Task: estimate the DFT (PBEsol) result for Te (P3_121, #152).
Answer: cell volume per atom 32.0 Å³ per atom
When it is measured, the volume is 34.00 Å³/atom (diffraction).

Task: estimate the r2SCAN meta-GGA result for a neutral Co vacancy in La2CoCuC (P4/mmm) (30-atom cell, from the pure elements).
Answer: formation energy E_f 2.84 eV